α-lanthanum sesquisulfide / SCAN / longitudinal sound speed 4.98 km s⁻¹ / shear-wave speed 2.72 km s⁻¹ / Debye temperature 307 K [experiment: Debye temperature 317 K (α)]
La5Ge3 (P6_3/mcm) / optB88-vdW / local spin moment on La 0.00 μB
pyrite-type zinc disulfide, with r2SCAN cell and atomic positions / G0W0 from r2SCAN / computed E_gap 2.71 eV [experiment: band gap 2.7 eV]
praseodymium calcium oxyborate (Cm) / GGA-PBE / volume per atom 13.2 Å³ per atom [experiment: volume 13.05 Å³/atom (296 K, diffraction)]
monoclinic gallium(III) oxide / PBE+D3 / static dielectric constant ε_0 12.0 [experiment: static permittivity 10 (β, monoclinic)]
beta-triniobium octabromide / SCAN (remark: without LO-TO splitting) / ω_max(Γ) 305 cm⁻¹ [experiment: highest zone-centre phonon 310 cm⁻¹ (300 K, polarized Raman scattering)]
ottemannite Sn2S3 (Pnma) / HSE06+D3 / cell parameter a 8.706 Å / lattice parameter b 3.732 Å / lattice constant c 13.726 Å [experiment: a = 8.878, b = 3.751, c = 14.02 Å (diffraction, on the paper's own axes)]
Pd2Si (P-62m) / rev-vdW-DF2 / formation energy per atom -0.68 eV/atom [experiment: formation enthalpy -240.2 kJ/mol, or -0.8297 eV/atom]
Sn4As3 (R-3m) / optB88-vdW / cell parameter a 4.152 Å / lattice constant c 36.858 Å [experiment: a = 4.09, c = 36.06 Å (laitakarite type)]
AlB2-type scandium diboride / r²SCAN / volume per atom 10.1 Å³ per atom [experiment: volume 10.08 Å³/atom (diffraction)]
Ni3Ta (P2_1/m) / MACE-MPA-0 (a learned potential that was trained on PBE), at its own relaxed structure and not DFT's / volume per atom 12.4 Å³ per atom [experiment: Ni3Ta (Pmmn): volume 12.22 Å³/atom (diffraction)]
gadolinium orthoferrite (GdFeO3) / r2SCANh / local spin moment on Gd 6.88 μB / local spin moment on Fe 3.93 μB
CoZr2 (I4/mcm) / GGA-PBE / cell parameter a 6.329 Å / lattice constant c 5.526 Å [experiment: a = 6.36, c = 5.514 Å (303 K, powder XRD)]
zinc arsenide (P4_2/nmc), with r2SCAN cell and atomic positions / r2SCANh / computed E_g^dir 0.71 eV [experiment: Zn3As2 (I41/acd): band gap 1.0 eV]
L21 AlMnCu2 / rVV10 / volume per atom 13.1 Å³ per atom [experiment: volume 13.17 Å³/atom (diffraction)]
sigma-phase AlTa2 / HSE / volume per atom 16.9 Å³ per atom
Li3BO3 (P21/c) / HSE / volume per atom 8.6 Å³ per atom [experiment: volume 8.74 Å³/atom (diffraction)]
Gd3Ga5O12 garnet / GGA-PBE (remark: in its own antiferromagnetic order) / net spin moment 0.00 μB/atom
hcp cadmium / r²SCAN / isotropic shear modulus 23.2 GPa / isotropic Young's modulus 60.1 GPa / ν (polycrystalline) 0.298 / elastic stiffness coefficient c11 126 GPa / elastic stiffness coefficient c12 48.3 GPa / elastic stiffness coefficient c13 33.9 GPa [experiment: shear modulus 24.1 GPa, Young's modulus 55.2 GPa (hexagonal), Poisson's ratio 0.31 (hcp, 300 K, approximate), C11 114.1 GPa (hcp (Mg type), single crystal), C12 39.77 GPa (hexagonal, single crystal, 298 K), C13 40.53 GPa (hcp, single crystal, 300 K, adiabatic)]
PdTe2 (P-3m1) / GGA-PBE / volume per atom 25.3 Å³ per atom [experiment: volume 23.90 Å³/atom (113 K, diffraction)]
ZnCs2Ge3Se8 (P2_12_12_1) / BLYP (remark: it relaxed far from the starting structure) / computed E_g^dir 1.29 eV [experiment: band gap 2.31 eV (orthorhombic)]
Li2B4O7 (I41cd) / optB86b-vdW / volume per atom 8.9 Å³ per atom [experiment: volume 8.85 Å³/atom (diffraction)]
L12 Pt3Fe (Pm-3m) / r²SCAN / local spin moment on Fe 3.61 μB / local spin moment on Pt 0.16 μB [experiment: ordered moment 3.3 μB (Cu3Au type, for Fe, 0 K, saturation moment)]
BiMn2O5 (Pbam) / r2SCAN+D3, Reuss's bound, as under hydrostatic pressure / compression modulus 146 GPa [experiment: bulk modulus 138 GPa (synchrotron powder XRD in diamond anvil cell)]